Simulation summary

With r²SCAN, we obtain for Be4NiO5 (Pmn21) a formation enthalpy of -2.55 eV per atom.

With r²SCAN+rVV10, we obtain for MoSbO4 (Pna21) a formation enthalpy of -1.85 eV per atom.

Calculations on Sc₃MgPtP₅ (#160) with r²SCAN+rVV10 yield a formation enthalpy of -1.18 eV per atom.

Calculations on Ag₂PdAl (#4) with r²SCAN yield a formation enthalpy of -0.44 eV per atom.

With r²SCAN, we obtain for TaIr₂ (#71) (no spin) a formation enthalpy of -0.49 eV per atom.

With r²SCAN, we obtain for Nb2SiC (P63/mmc) a formation enthalpy of -0.61 eV per atom.

With r²SCAN+U, we obtain for Ni₃ZrO₅ (#7) a formation enthalpy of -2.06 eV per atom.

With r²SCAN, we obtain for LiBO2 (Pna21) a formation enthalpy of -2.56 eV per atom. Measurements on LiBO2 (P21/c) find a formation enthalpy of -1032.2 kJ/mol (298.15 K).

With r²SCAN, we obtain for CaY₂HfSe₆ (#43) a formation enthalpy of -1.98 eV per atom.

Calculations on LiGeSe (C2/c) with r²SCAN+rVV10 yield a formation enthalpy of -0.74 eV per atom.

Calculations on LiFeO2 (Pna21) with r²SCAN+U yield a formation enthalpy of -1.94 eV per atom. As measured, LiFeO2 (alloy, Fm-3m) has a formation enthalpy of -750.7 kJ/mol (solution calorimetry).

With r²SCAN+U, we obtain for YNiNbO₅ (#2) a formation enthalpy of -2.90 eV per atom.